{"compound": "CoNi3Ge2Si2", "space_group": "Pm", "method": "PET-OMat-S (machine-learned potential)", "formation energy per atom [eV atom⁻¹]": -0.4}
{"compound": "ordered Sn0.5Ge0.25Si0.25O2", "space_group": "C2/m", "method": "DFT-r2SCAN", "formation energy per atom [eV atom⁻¹]": -2.0}
{"compound": "ReMoSSe3", "space_group": "P3m1", "method": "DFT-PBE", "remark": "doubtful: it includes the strain energy of another functional's geometry", "formation energy per atom [eV atom⁻¹]": -0.4}
{"compound": "BaMnGe2", "space_group": "I4/mmm", "method": "DFT-PBEsol", "formation energy per atom [eV atom⁻¹]": -0.2}
{"compound": "rhombohedral Bi2Te3", "method": "DFT-PBEsol", "formation energy per atom [eV atom⁻¹]": 0.0, "experiment": "formation enthalpy -79.21 kJ/mol, or -0.1642 eV/atom (powder, 298 K, EMF of concentration cells)"}
{"compound": "CoNiB2", "space_group": "Pmn21", "method": "revTPSS", "remark": "doubtful: it includes the strain energy of another functional's geometry", "formation energy per atom [eV atom⁻¹]": -0.4}
{"compound": "TiNb5N6", "space_group": "Cmmm", "method": "WC", "formation energy per atom [eV atom⁻¹]": -1.5}
{"compound": "ordered Sn0.5Ge0.5N", "space_group": "R3m", "method": "PET-OMat-S (machine-learned potential)", "formation energy per atom [eV atom⁻¹]": 0.1}
{"compound": "ZrTi3Si3Ge", "space_group": "Pm", "method": "DFT-PBEsol", "formation energy per atom [eV atom⁻¹]": -0.8}
{"compound": "GaBSb2", "space_group": "R3m", "method": "DFT-r2SCAN", "formation energy per atom [eV atom⁻¹]": 0.2}
{"compound": "Pt7NiGe2Si6", "space_group": "Pm", "method": "DFT-PBE", "remark": "doubtful: it includes the strain energy of another functional's geometry", "formation energy per atom [eV atom⁻¹]": -0.6}
{"compound": "β-Si3N4", "space_group": "P63/m", "system": "started as P63", "method": "MACE-MPA-0 (machine-learned potential)", "formation energy per atom [eV atom⁻¹]": -1.2, "experiment": "formation enthalpy -828 kJ/mol (powder, 298.15 K, fluorine combustion calorimetry)"}
{"compound": "FeSb", "space_group": "P63/mmc", "method": "MACE-MPA-0 (machine-learned potential)", "remark": "not the ground state", "formation energy per atom [eV atom⁻¹]": 0.0, "experiment": "formation enthalpy -10 kJ/mol, or -0.052 eV/atom"}
{"compound": "ordered SnS0.5Se0.5Te", "space_group": "C2/m", "method": "SevenNet-0 (machine-learned potential)", "formation energy per atom [eV atom⁻¹]": -0.2}
{"compound": "MnFeCo2Ni4", "space_group": "Pmm2", "method": "RPBE", "remark": "doubtful: it includes the strain energy of another functional's geometry", "formation energy per atom [eV atom⁻¹]": -0.1}
{"compound": "Hf2NTe", "space_group": "Pmm2", "method": "LAK", "remark": "doubtful: it includes the strain energy of another functional's geometry", "formation energy per atom [eV atom⁻¹]": -0.6}